First-principles data

Task: estimate the HSE06 result for the (100) face of ordered Ba0.8Ca0.2F2 (space group I4/m, No. 87) (9.5 Å thick layer).
Answer: calculated bandgap energy 5.53 eV

Q: What does r²SCAN give for a neutral Zr vacancy in Ra2ZrO4 (space group I4/mmm) (35-atom cell)?
A: The average outward displacement of the defect's nearest neighbors is 0.226 Å and the max. displacement of host atoms is 0.406 Å.

Task: estimate the r²SCAN result for Mn incorporated on the Co sublattice in CoRuSc2 (space group Fm-3m, No. 225) (1 out of 8) (remark: doubtful).
Answer: near-Fermi-level density of states (DOS, window half-width ≈ 0.4 eV) 0.597 states/eV per atom, spin polarization around the Fermi energy -23.24 %, total spin moment per cell 5.005 Bohr magnetons and largest atomic spin magnetic moment 4.064 Bohr magnetons

Task: estimate the rev-vdW-DF2 result for the (001) face of FeB-type hafnium monosilicide (space group Pnma, No. 62) (7.8 Å thick layer) (remark: doubtful: it includes the strain energy of another functional's geometry).
Answer: surface energy γ 2.60 J/m²

Q: What does r²SCAN give for a neutral Ti-on-Sb antisite in TiCu2Sb (space group P4/mmm) (32-atom cell)?
A: The near-Fermi-level density of states (DOS, window half-width ≈ 0.4 eV) is 0.616 states/eV per atom.

Task: estimate the PET-OMat-S (machine-learned potential) result for MnFe2Co2 (space group P3m1).
Answer: bulk modulus K 72 GPa

Task: estimate the r²SCAN result for CuAg2SbSe4 (space group I-42m, No. 121).
Answer: calculated bandgap energy 0.00 eV

Task: estimate the r²SCAN result for AgMnSe2 (space group R3m) (remark: not the ground state).
Answer: magnetic moment per atom 1.00 μB/atom

Q: What does HSE03 give for the (001) face of MnScGe (space group P4/nmm, No. 129) (13.4 Å thick layer)?
A: The calculated bandgap energy is 0.00 eV.

Q: What does MACE-MPA-0+D3(BJ) (machine-learned potential) give for the (100) face of Hg2CdS3 (space group I-4m2, No. 119) (6.2 Å thick layer)?
A: The surface energy γ is 0.44 J/m².

Q: What does HSE06 give for AlFeCo2 (space group Fm-3m, No. 225)?
A: The near-Fermi-level density of states (DOS, window half-width ≈ 0.4 eV) is 0.480 states/eV per atom, the spin polarization around the Fermi energy is -46.15 % and the largest atomic spin magnetic moment is 3.173 Bohr magnetons.
When CoFe0.5Al0.5 (Pm-3m) is measured, the ordered moment is 2.68 μB (film, 10 nm, for Fe, 300 K, XMCD sum rules).

Task: estimate the OFR2 result for Na incorporated on the Cd sublattice in CdIn2O4 (cadmium indate) (space group I4_1/amd, No. 141) (1 out of 4).
Answer: total spin moment per cell 1 Bohr magnetons and largest atomic spin magnetic moment 0.113 Bohr magnetons

Task: estimate the PET-MAD-S 1.6 (machine-learned potential) result for Ge incorporated on the Si sublattice in Zr5Si3N (space group P6_3/mcm, No. 193) (1 out of 12).
Answer: substitution energy 0.01 eV

Q: What does SOGGA give for CuPt7Ni (space group Imm2, No. 44)?
A: The near-Fermi-level density of states (DOS, window half-width ≈ 0.4 eV) is 1.524 states/eV per atom.

Task: estimate the HSE06 result for Zr6Si2O15F (space group P1, No. 1) (intermediate defect pair).
Answer: calculated largest energy gap near the Fermi level 4.289 eV, calculated energy separation between the highest filled and lowest empty states 0.955 eV, total spin moment per cell 0.000 Bohr magnetons, largest atomic spin magnetic moment 0.478 Bohr magnetons and pair binding energy (negative = bound) -0.136 eV

Q: What does PBEsol give for Nb2Zn3Ga (space group R-3m)?
A: The near-Fermi-level density of states (DOS, window half-width ≈ 0.4 eV) is 0.449 states/eV per atom.